Crystal  Space group  Functional  Remark  Result  measured
HgMgTe₂  Pmn2₁  r2SCAN+rVV10 shifted to the HSE06 gap  -  theoretical onset energy in excess of the band gap E_g 0.11 eV; direct absorption onset at α = 10 μm⁻¹ 2.14 eV; direct contribution to the absorption coefficient at 589 nm 8.4 per μm; ideal PCE at 0.5 μm absorber thickness (direct transitions only) 29.9 %  -
GaSc₂F₉  P-3m1  r2SCAN + spin-orbit coupling  -  bandgap (r2SCAN, SOC included) 7.22 eV  -
SnIn₃Mg₄  Pmma  r2SCAN  -  interband contribution to ε_2 at 3 eV 7.2; interband contribution to ε_2 at 5 eV 1.3  -
TiNiCu  I4mm  r2SCAN  -  ρλ figure of merit along the worst transport axis 19.4 ×10⁻¹⁶ Ω m²  -
Ga₆B₅O₁₅F₃  P6₃/m  r2SCAN  -  CBM effective mass 0.47 m_0  -
C₁₆H₁₇ClN₄OS  P-1  r2SCAN+rVV10 shifted to the HSE06 gap  -  refractive index n (λ → ∞) 1.75; ε_∞ 3.05; index of refraction n for 589 nm light 1.79; Δn (long-wavelength limit) 0.174; optical birefringence at 589 nm 0.202; Abbe no. 23  -
NpAgO₄  P2₁/c  r2SCAN + spin-orbit coupling  -  magnitude of the valence-band spin splitting 0.00 meV; spin-splitting parameter α of the valence band 0.00 eV Å; CB spin splitting 0.00 meV; conduction-band spin-splitting coefficient α 0.00 eV Å  -
Cu₂BaGeS₄  I-42m  r2SCAN  -  volume 21.4 Å³/atom  Cu2BaGeS4 (P31): volume 21.65 Å³/atom (diffraction)
GaAg₃  P-6m2  r2SCAN  -  minimum Ag–Ga interatomic distance 2.79 angstrom; Ag–Ag nearest-neighbor distance 2.91 angstrom  -
cesium metagermanate  P2₁/c  r2SCAN shifted to the HSE06 gap  -  direct absorption onset at α = 1 μm⁻¹ 5.22 eV; theoretical onset energy in excess of the band gap E_g 0.44 eV; direct absorption onset at α = 10 μm⁻¹ 6.13 eV; direct contribution to the absorption coefficient at 589 nm 0.00 per μm; ideal PCE at 0.5 μm absorber thickness (direct transitions only) 0.0 %  -
GaIn₂TlSe₄  I222  r2SCAN shifted to the HSE06 gap + spin-orbit coupling  -  refractive index n (λ → ∞) 3.10; ε_∞ 9.62; index of refraction n for 589 nm light 3.72; Δn (long-wavelength limit) 0.221; optical birefringence at 589 nm 0.051; direct absorption onset at α = 1 μm⁻¹ 1.71 eV  -
Ta4CN  C2/m  r2SCAN  -  44 component of the elastic stiffness tensor in Voigt notation 194 GPa; 55 component of the elastic stiffness tensor in Voigt notation 163 GPa; 66 component of the elastic stiffness tensor in Voigt notation 102 GPa; 15 component of the elastic stiffness tensor in Voigt notation -10.1 GPa; 25 component of the elastic stiffness tensor in Voigt notation 37.5 GPa; 35 component of the elastic stiffness tensor in Voigt notation -10.8 GPa  -
SnGaLaGe  Pmmm  r2SCAN  -  mean La Bader volume 21.8 Å^3; mean Ga Bader volume 21.8 Å^3; mean Sn Bader volume 26.9 Å^3; mean Ge Bader volume 24.8 Å^3  -
NiTh  Pnma  r2SCAN  -  bulk modulus (K) 82.3 GPa  -
ScBa₂GeS₅  Cmc2₁  r2SCAN+rVV10  metallic, and in good metals electrons carry most of the heat  Pugh's ratio B/G 1.84; longitudinal elastic wave velocity (v_l) 4.48 km/s; transverse elastic wave velocity v_t 2.51 km/s; Debye-averaged speed of sound 2.80 km/s; T_D 284 K; amorphous limit of the lattice thermal conductivity 0.61 W m⁻¹ K⁻¹  -
GaCs₉O₄  I4/mcm  r2SCAN+rVV10  -  EFG V_zz (Ga) -1.08 ×10²¹ V/m²; quadrupole asymmetry parameter for gallium 0.00; magnitude of e²qQ/h at the Ga site 4.46 MHz; highest-frequency Ga NQR line 2.23 MHz; EFG V_zz (O) 5.20 ×10²¹ V/m²; quadrupole asymmetry parameter for oxygen 0.14  -
YScZr2N4  Imma  r2SCAN  -  volume 12.5 Å³/atom  -
copper selenite  C2/m  r2SCAN+U+rVV10  -  net magnetic moment μ 0.00 μ_B/atom  CuSeO3 (Pnma): saturation moment per atom 0.16 μB (powder, SQUID magnetometry in 1 T)
Co₂YGe₂  I4/mmm  r2SCAN  -  minimum Co–Ge interatomic distance 2.32 angstrom; minimum Y–Ge interatomic distance 3.11 angstrom  -
Cr₃Cd₂O₈  P-1  r2SCAN+U  -  Cd 4d orbital occupancy per atom 9.9; occupied Cd 4d band center relative to the valence band maximum -7.19 eV; Cr 3d orbital occupancy per atom 3.9; occupied Cr 3d band center relative to the valence band maximum -3.20 eV; O 2p orbital occupancy per atom 5.0; occupied O 2p band center relative to the valence band maximum -3.37 eV  -
InPd₆Fe  P4/mmm  r2SCAN  -  Fe 3d orbital occupancy per atom 6.3; centroid of the occupied Fe 3d PDOS (E_F = 0) -4.08 eV; Pd 4d orbital occupancy per atom 9.3; centroid of the occupied Pd 4d PDOS (E_F = 0) -2.73 eV; In 5s orbital occupancy per atom 1.1; centroid of the occupied In 5s PDOS (E_F = 0) -5.99 eV  -
Cs₂SeBr₄  I4/mmm  r2SCAN+rVV10  -  valence-band hole effective mass within the ab plane 9.0 m_0  -
Ba2Pt3InGa4  P-4m2  r2SCAN  -  interband contribution to ε_2 at 3 eV 8.5; interband contribution to ε_2 at 5 eV 6.1  -
C₂₀H₁₄ClNO₂  P-1  r2SCAN + spin-orbit coupling  -  magnitude of the valence-band spin splitting 0.00 meV; spin-splitting parameter α of the valence band 0.00 eV Å; CB spin splitting 0.00 meV; conduction-band spin-splitting coefficient α 0.00 eV Å  -